Within PET-OMat-S (machine-learned potential), rock-salt ScAs [Fm-3m] is found to have an atomic volume of 20.7 Å^3/atom. Measurements on it find a volume of 20.39 Å³/atom (diffraction). B2NAs [P-4m2] (+1.5% uniaxial strain along [110]) was studied in revTPSS, where its atomic volume equals 9.6 Å^3/atom. KNa₃O₂ [Pn3̄m, cubic] was studied in PET-OMAD-S (machine-learned potential), where its atomic volume equals 16.3 Å^3/atom. TaZr₂TiN₄ [P4/mmm, tetragonal] was studied in DFT-r2SCAN, where its atomic volume equals 11.1 Å^3/atom.